DFT results

GaAl2N3 in P3m1, +3% uniaxial strain along [0001] / PBEsol / frequency of the lowest Γ-point optical mode (negative values denote imaginary frequencies): 143.9 cm-1 / average high-frequency dielectric constant: 5.063 / long-wavelength refractive index n∞ averaged over polarisation directions: 2.250 / birefringence (ne − no): 0.034; vs experimental value: GaAl2N3 (alloy, P63mc): refractive index 2.176 (film, in the basal plane, prism coupling at 632.8 nm)
FeInO3 in R32 / MACE-MPA-0 (machine-learned potential) (remark: not the ground state) / frequency of the lowest Γ-point optical mode (negative values denote imaginary frequencies): 120.6 cm-1
RuCuCo in No. 44 / PET-OMat-S (machine-learned potential) / frequency of the lowest Γ-point optical mode (negative values denote imaginary frequencies): 165.2 cm-1
ordered Mo₀.₅W₀.₅Te₂ in No. 187 / rVV10 / frequency of the lowest Γ-point optical mode (negative values denote imaginary frequencies): 22.00 cm-1
Y2ScAlO6 in P4/mmm / PBEsol / frequency of the lowest Γ-point optical mode (negative values denote imaginary frequencies): -249.5 cm-1
Ga₂S₃, sheet / PET-OMat-S (machine-learned potential) / frequency of the lowest Γ-point optical mode (negative values denote imaginary frequencies): -168.3 cm-1
Si in No. 206, under biaxial strain of +3% in the (001) plane / EDIP (force field) / frequency of the lowest Γ-point optical mode (negative values denote imaginary frequencies): 62.19 cm-1
tetragonal CsO₂, under biaxial strain of +2% in the (001) plane / SevenNet-l3i5 (machine-learned potential) / frequency of the lowest Γ-point optical mode (negative values denote imaginary frequencies): 78.55 cm-1